DFT results

| Compound | Space group | System | expt. | Theory | Result |
|---|---|---|---|---|---|
| MgZnS2 | P3m1 | - | - | GGA-PBEsol | D<sub>calc</sub> 3.060 g/cm^3; mean nearest-neighbor separation 2.352 Å; unit-cell parameter a 3.891 Å; length of lattice vector c 6.364 Å; Mg–neighbour distance averaged over the 4 closest atoms 2.417 Å |
| Hf1 S8 Si1 Ti2 | Pmma, #51 | 2 + 2 superlattice | - | GGA-PBEsol | D<sub>calc</sub> 4.037 g/cm^3; mean nearest-neighbor separation 2.358 Å; unit-cell parameter a 8.233 Å; lattice parameter b 3.411 Å; length of lattice vector c 16.37 Å; Hf–neighbour distance averaged over the 6 closest atoms 2.477 Å |
| Nb1 Si8 Ta2 Ti1 | C222, #21 | 2 + 2 superlattice | - | GGA-PBE | D<sub>calc</sub> 6.899 g/cm^3; mean nearest-neighbor separation 2.551 Å; unit-cell parameter a 4.807 Å; lattice parameter b 8.396 Å; length of lattice vector c 17.35 Å; Ti–neighbour distance averaged over the 14 closest atoms 2.860 Å |
| Co1 Pt1 | P4/nmm, #129 | 4 + 4 superlattice | Co1 Pt1 (P4/mmm): density = 15.5 g/cm³ | GGA-PBE | D<sub>calc</sub> 15.71 g/cm^3; mean nearest-neighbor separation 2.570 Å; unit-cell parameter a 2.720 Å; length of lattice vector c 14.52 Å; Co–neighbour distance averaged over the 12 closest atoms 2.577 Å; Pt–neighbour distance averaged over the 12 closest atoms 2.771 Å |
| Mg2TeSe | P4/mmm | 1 + 1 superlattice | - | GGA-PBE | D<sub>calc</sub> 4.436 g/cm^3; mean nearest-neighbor separation 2.872 Å; unit-cell parameter a 4.078 Å; length of lattice vector c 5.745 Å; Se–neighbour distance averaged over the 6 closest atoms 2.880 Å; Te–neighbour distance averaged over the 6 closest atoms 2.880 Å |
| Ge1 Se4 Zn2 | I-42m, #121 | - | - | LDA | D<sub>calc</sub> 5.408 g/cm^3; mean nearest-neighbor separation 2.381 Å; unit-cell parameter a 5.521 Å; length of lattice vector c 10.46 Å; Se–neighbour distance averaged over the 3 closest atoms 2.398 Å |
| NaLaTiSnO6 | P4/mmm | 2 + 2 superlattice | - | GGA-PBEsol | D<sub>calc</sub> 5.688 g/cm^3; mean nearest-neighbor separation 2.115 Å; unit-cell parameter a 3.940 Å; length of lattice vector c 15.96 Å; Ti–neighbour distance averaged over the 6 closest atoms 1.959 Å; Sn–neighbour distance averaged over the 6 closest atoms 2.023 Å |
| Hf1 N1 Ti1 | Pmn2<sub>1</sub>, #31 | - | - | GGA-PBE | D<sub>calc</sub> 9.470 g/cm^3; mean nearest-neighbor separation 2.147 Å; unit-cell parameter a 3.154 Å; lattice parameter b 5.222 Å; length of lattice vector c 5.118 Å; Hf–neighbour distance averaged over the 3 closest atoms 2.237 Å |
| Ag1 Al1 | Pmma, #51 | 1 + 1 superlattice | - | r²SCAN | D<sub>calc</sub> 6.833 g/cm^3; mean nearest-neighbor separation 2.821 Å; unit-cell parameter a 9.442 Å; lattice parameter b 2.836 Å; length of lattice vector c 4.895 Å; Ag–neighbour distance averaged over the 12 closest atoms 2.852 Å |
| As2 Cd2 I2 Mg1 Zn1 | Pm, #6 | 2 + 2 superlattice | - | GGA-PBEsol | D<sub>calc</sub> 4.760 g/cm^3; mean nearest-neighbor separation 2.575 Å; unit-cell parameter a 8.973 Å; lattice parameter b 4.440 Å; length of lattice vector c 12.58 Å; β (conventional cell) 90.11 deg |
| SrAl4 | I4/mmm | - | density = 2.948 g/cm³ (X-ray density), a = 4.45, c = 11.187 Å (single crystal, single-crystal X-ray diffraction) | GGA-PBEsol | D<sub>calc</sub> 2.971 g/cm^3; mean nearest-neighbor separation 2.783 Å; unit-cell parameter a 4.417 Å; length of lattice vector c 11.20 Å; Sr–neighbour distance averaged over the 16 closest atoms 3.474 Å |
| A15 niobium-germanium | - | - | density = 8.47 g/cm³ (β-W type, X-ray density), a = 5.174 Å (A15) | r²SCAN | D<sub>calc</sub> 8.569 g/cm^3; mean nearest-neighbor separation 2.648 Å; unit-cell parameter a 5.145 Å; Ge–neighbour distance averaged over the 12 closest atoms 2.876 Å |
| InNaO | P4/mmm | - | - | GGA-PBE | D<sub>calc</sub> 4.858 g/cm^3; mean nearest-neighbor separation 2.305 Å; unit-cell parameter a 3.419 Å; length of lattice vector c 4.497 Å; Na–neighbour distance averaged over the 4 closest atoms 2.418 Å |
| K2 Nb1 O6 Ta1 | Pmm2, #25 | 1 + 1 superlattice | - | GGA-PBE | D<sub>calc</sub> 5.619 g/cm^3; mean nearest-neighbor separation 2.103 Å; unit-cell parameter a 4.007 Å; lattice parameter b 5.740 Å; length of lattice vector c 5.757 Å; Nb–neighbour distance averaged over the 6 closest atoms 2.026 Å |
| Mo1 S2 Se1 Te1 V1 | P3m1, #156 | 1 + 1 superlattice | - | PBE+D3(BJ) | D<sub>calc</sub> 6.107 g/cm^3; mean nearest-neighbor separation 2.451 Å; unit-cell parameter a 3.274 Å; length of lattice vector c 12.23 Å; Se–neighbour distance averaged over the 3 closest atoms 2.496 Å; Te–neighbour distance averaged over the 3 closest atoms 2.709 Å |
| As1 Mg1 P1 V1 | P-3m1, #164 | 4 + 4 superlattice | - | GGA-PBE | D<sub>calc</sub> 4.386 g/cm^3; mean nearest-neighbor separation 2.531 Å; unit-cell parameter a 3.472 Å; length of lattice vector c 26.29 Å; As–neighbour distance averaged over the 7 closest atoms 2.707 Å; P–neighbour distance averaged over the 7 closest atoms 2.581 Å |